Zn2MgO3 in P3m1, (0001) plane strained biaxially by +1.5%, remaining dimensions unchanged | HSE06@PBE | calculated band gap: 2.94 eV [observed: Zn2MgO3 (alloy, P63mc): band gap 3.99 eV (film, optical transmission)]